Calculated properties

Q: What does diode avalanche simulation with ionisation coefficients from HSE06-matched PBE bands and PBE phonons give for 1.52 µm of (GeSi)(Si), doped to 2e15 cm⁻³?
A: The reverse breakdown voltage VBR is 44.4 V.

Q: What does r2SCAN give for GdRu₂SiC in Cmcm?
A: The mass per unit volume is 8.78 g/cm3, the formation energy with respect to competing phases is -82 meV/atom, the cohesive energy of the solid is 6.44 eV per atom and the electronic density of states at the Fermi level N(EF) is 0.44 per eV per atom.

Q: What does VASP (PBE, initial state) give for the +1.5%-strained H₃C–Si(NH)–O–Si–OCH₃ dimer surface?
A: The O 1s XPS peak shift is 0.24 eV and the ΔBE(Si 2p, left atom) is 0.30 eV.

Task: estimate the HSE06 result for BaMgSbF in P4/nmm.
Answer: theoretical band gap Eg 1.75 eV

Q: What does r2SCAN give for GdOCl in P4/nmm?
A: The theoretical band gap Eg is 4.44 eV.

Task: estimate the r2SCAN result for HfZr₂ (20-21) in P6/mmm.
Answer: electron work function 3.19 eV

Task: estimate the HSE06 defect energies with charge correction result for cubic (3C) SiC with aluminum doping of 10^19 cm⁻³, annealed at 1200 °C after growth at 1800 °C, an anion share of 0.5 and a hydrogen pressure of 10^−1 bar (remark: hydrogen from H2 or its compound with the anion, whichever gives it the lower chemical potential).
Answer: thermal ionisation energy of the acceptor 0.0999 eV

Task: estimate the r2SCAN+rVV10 result for Sr₂Pb₅O₁₂ (100) in C2/m.
Answer: surface formation energy 0.47 J/m^2

Task: estimate the r2SCAN result for Ni₃GaBi₂ in R-3m.
Answer: net magnetization 0.00 μB/atom

Q: What does r2SCAN give for Mg3Rh in P63cm?
A: The mass per unit volume is 3.96 g/cm3, the formation energy with respect to competing phases is 4 meV/atom, the cohesive energy of the solid is 2.98 eV per atom and the electronic density of states at the Fermi level N(EF) is 0.41 per eV per atom.

Task: estimate the HSE06 result for Rb2BeS2 in Ibam.
Answer: theoretical minimum direct energy gap 4.31 eV

Task: estimate the r2SCAN+rVV10 result for CsSnCl₃ in R3m.
Answer: average volume per atom 34.0 Å^3/atom
In experiments on CsSnCl3 (Pm-3m), the volume is 33.35 Å³/atom (diffraction).